As5Ga6Sb in Pmm2, #25 by PET-OMat-S+D3(BJ) (machine-learned potential) (remark: without LO-TO splitting) → highest optical phonon frequency at Γ 267 cm^-1
F4LaO4Y3 in I4mm, #107 by r2SCAN meta-GGA → ρ 5.379 g/cm³, mean nearest-neighbour distance 2.340 Å, cell length a 5.511 Å, cell length c 11.09 Å, average distance d_avg from Y to the 8 nearest atoms 2.378 Å, average distance d_avg from La to the 8 nearest atoms 2.460 Å
Ag4Ge2STe5 in Cm, #8 by MACE-MPA-0 (machine-learned potential) → enthalpy of formation -0.1 eV/atom
CaCoOS in Cmc21 by TASK → largest local spin magnetic moment μ_spin 2.442 Bohr magnetons; vs expt.: CaCoOS (P63mc): ordered moment 2.72 μB (for Co, 8 K, neutron powder diffraction)
Au3BaSi in I4mm, #107 by r2SCAN meta-GGA → cell length a 4.713 Å, cell length c 10.19 Å, ρ 11.09 g/cm³, mean nearest-neighbour distance 2.667 Å
SbZn2 in P6_3/mmc, #194 by DFT-LDA (remark: without LO-TO splitting) → highest optical phonon frequency at Γ 173 cm^-1
CdHgSeTe in Pm, #6, ε_[001] = +1.6%, uniaxial by r2SCAN meta-GGA → atomic volume 32 A^3/atom
Al4NiSi in P4/mmm, #123 by TM → density of states within about 0.2 eV of the Fermi energy 0.346 states/eV per atom
SrCuZn2In in Imm2, on the lattice of SrAgZn2In by DFT (PBEsol) → computed Eg 0.0 eV
In3Ga5P8 in P3m1 by N12-SX → computed minimum direct energy gap 1.619 eV
Cd2MgS6Zn3 in P3m1, #156 by mBJ → computed minimum direct energy gap 3.029 eV
Al3As2P in I-4m2, #119 by PET-OMat-S+D3(BJ) (machine-learned potential) → lowest zone-centre optic mode frequency (negative when imaginary) 84.28 cm^-1, average lattice thermal conductivity at room temperature 47.22 W/(m K), in-plane (⊥ c) lattice thermal conductivity at room temperature 52.17 W/(m K), directionally averaged lattice thermal conductivity at room temperature without isotope scattering 47.22 W/(m K)
Cr4Mg in I4/m, #87 by DFT (PBEsol) → bulk modulus B 189 GPa
BaO6Pb2Ti in P4mm, #99 by r2SCAN meta-GGA → enthalpy of formation -2.2 eV/atom
Cd3Se5Sn3Te in P3m1, #156 by HSE06 hybrid DFT → computed minimum direct energy gap 1.400 eV
HfP2Si2Ta in P4mm, #99 by BEEF-vdW → density of states within about 0.2 eV of the Fermi energy 0.212 states/eV per atom
AsMgPSi in I2_12_12_1, #24 by r2SCAN meta-GGA → atomic volume 22 A^3/atom
GePbSi2C3Sn in Cm by DFT-LDA (remark: doubtful: it includes the strain energy of another functional's geometry) → enthalpy of formation 0.6 eV/atom
B2Fe2Ga in P2/m, #10 by HSE06 hybrid DFT → computed Eg 0.0 eV
PbHg4S3Se2 in C2/m by DFT-LDA → density of states within about 0.2 eV of the Fermi energy 0.206 states/eV per atom
AlFe6GaSi4 in I4/mmm, #139, ε_[001] = +3%, uniaxial by AM05 → atomic volume 11 A^3/atom
HgPb7Te8 in Pmmm, #47 by r2SCAN meta-GGA (remark: doubtful: the gap is so narrow that the bands may be inverted) → mh* (harmonic average over directions) 0.113 m_e
S3Se5W4 in P3m1, #156, -2.4% isotropic strain within the (0001) plane by HSE06+D3(BJ) → computed Eg 1.1 eV
Br3ClCsCu2Tl in P1, #1 by r2SCAN meta-GGA (remark: without LO-TO splitting) → highest optical phonon frequency at Γ 354 cm^-1
AuTa in P4/mmm, #123 by SevenNet-l3i5 (machine-learned potential) → enthalpy of formation 0.0 eV/atom
orthorhombic tridymite (O2Si) in C222_1, #20 by B3LYP → computed Eg 7.6 eV; vs expt.: O2Si (phase not stated): band gap 9.0 eV (300 K)
Pb2S3Sr in Immm, #71 by r2SCAN+rVV10 → enthalpy of formation -1.3 eV/atom
TiMoCN in I-4m2 by HSE03 → density of states within about 0.2 eV of the Fermi energy 0.486 states/eV per atom
Cu2CdSiSSe3 in Cm by r2SCAN meta-GGA → mh* (harmonic average over directions) 0.389 m_e, highest phonon frequency at q = 0 for the cell used in the calculation 460.8 cm^-1
MoRu3Ti4 in P4/mmm, #123 by BEEF-vdW → density of states within about 0.2 eV of the Fermi energy 0.646 states/eV per atom
Al2GeSSe3Sn in Cm, #8 by r2SCAN meta-GGA → density of states within about 0.4 eV of the Fermi energy 0.268 states/eV per atom, highest phonon frequency at q = 0 for the cell used in the calculation 453.9 cm^-1
Ge2Si2TaTi3 in Pm, #6 by SevenNet-0 (machine-learned potential) (remark: without LO-TO splitting) → highest optical phonon frequency at Γ 338 cm^-1